Crystal	Space group	System	Method	Average volume per atom [Å³/atom]	experiment
Ba4Ta2O9	P63/m	+1.2% biaxial strain in the (0001) plane	r2SCAN	17.9	unstrained Ba4Ta2O9 (P63/m): volume = 17.83 Å³/atom (diffraction)
tetragonal ordered ZnSe$_{0.5}$Te$_{0.5}$	P$\bar{4}$m2	-	PET-OMAD-S (machine-learned potential)	25.1	-
trigonal ordered Hf$_{0.5}$Ti$_{0.5}$NbCN	P3m1	+1% [11$\bar{2}$0] uniaxial strain	CHGNet 0.3.0 (machine-learned potential)	11.1	-
AuCrS2	#166	-	LDA	17.4	AuCrS2 (R3m): volume = 18.78 Å³/atom (diffraction)